Calculated properties

- vulcanite cupric telluride (Pmmn, orthorhombic): B3LYP (remark: it relaxed far from the starting structure) lattice constant a 3.288 Å, unit cell dimension b 4.163 Å, c-axis length 10.824 Å; vs experiment: a = 3.15 Å (powder X-ray diffraction, on the paper's own axes)
- thallium arsenic selenide (R3m, rhombohedral): r²SCAN formation energy -0.39 eV per atom
- B27 iron monoboride: LDA incompressibility 342 GPa; vs experiment: bulk modulus 248 GPa (powder, X-ray diffraction in a diamond anvil cell to 24 GPa)
- Tl4CdI6 (P4/mnc): HSE06+D3 formation energy -0.70 eV per atom
- C15 ZrCr₂ (Fd-3m, cubic): r²SCAN0 spin moment at the Cr site 3.69 Bohr magnetons
- SmBiW₂O₉ (Pnma, orthorhombic): r²SCAN+rVV10 formation energy -2.54 eV per atom
- rock-salt barium monotelluride: HSEsol atomic volume 42.2 Å³ per atom; vs experiment: volume 42.62 Å³/atom (diffraction)
- HfAg (P4/nmm): GGA-PBE formation energy -0.12 eV per atom